Computed values

MgSiN2 [I-42d, No. 122], 15 GPa | r2SCAN | theoretical band gap: 4.17 eV [lab value: MgSiN2 (wurtzite-type superstructure, orthorhombic, Pna21) at ambient pressure: band gap 5.6 eV (powder, X-ray absorption and emission spectroscopy)]
Ta5WLi4 [Cmmm, No. 65] | MACE-MPA-0 (machine-learned potential) (remark: doubtful: it relaxed to a cell whose proportions differ from the given one's by over 8%) | K0: 39 GPa
Cd3Ga3Sb3Se2S [Cm, No. 8] | PBEsol (remark: doubtful: it relaxed to a cell whose proportions differ from the given one's by over 8%) | theoretical band gap: 0.10 eV
Ni2Ga [I4/mcm, No. 140], 8 GPa | r2SCAN | volume per atom: 11.5 Å^3/atom
Li3PSe4 [I-42m, No. 121] | PBEsol | εs: 8.2
AgCuHgSiS4 [I-4, No. 82] | HSE06 | theoretical band gap: 1.55 eV
Sr2AlIn3 [Cm] | BLYP | DOS within ~0.2 eV of EF: 0.341 states/eV per atom
Rb3ClBr2 [Immm, No. 71] | HSE06 | lattice parameter along the a axis: 4.851 angstrom | b: 6.884 angstrom | length of lattice vector c: 14.58 angstrom | D_calc: 3.080 g cm⁻³ | mean nearest-neighbour (NN) spacing: 3.401 angstrom | avg. distance from Rb to its 6 NNs: 3.437 angstrom
Zn2Sn2BiP2As [C2, No. 5] | r2SCAN | arithmetic mean of the Voigt and Reuss shear moduli: 33.17 GPa | E_VRH: 83.91 GPa | highest phonon frequency at q = 0 for the cell used in the calculation: 308.8 1/cm | excess enthalpy over a mechanical mixture of C2 Zn2Sn2P3As and C2 Zn2Sn2Bi3As: 40.73 meV per atom | Voigt-Reuss-Hill Poisson ratio ν_VRH: 0.265 | aggregate compressional wave velocity VP: 4.253 km s⁻¹
MgHg6Se5Te2 [R3m] | r2SCAN (remark: without LO-TO splitting) | highest-frequency Γ mode without LO–TO splitting: 304 1/cm
Cs2ZrCl4Br2 [C2/m, No. 12] | vdW-DF2 | Debye temperature from elastic constants: 147.2 K
TiAlSi [Cmcm, No. 63], fixed TiGaSi cell | LDA | theoretical band gap: 0.00 eV
Ti2Se [P63/mmc, No. 194], ε_biax = -3.6% in the (0001) plane | SevenNet-l3i5 (machine-learned potential) | minimum optical phonon frequency ω_min at the Γ point (imaginary modes negative): 83.35 1/cm
BaS3 [Aea2], +2.4% uniaxial strain along [010] | r2SCAN | εs: 9.0
Mg3Y2O6 [R3m, No. 160] | PBEsol | volume per atom: 13.6 Å^3/atom
tetragonal HfO2, +4.5% axial strain in the [001] direction | r2SCAN | E_strained − E_unstrained: 17.74 meV per atom | uniaxial stress (tension positive): 11.06 GPa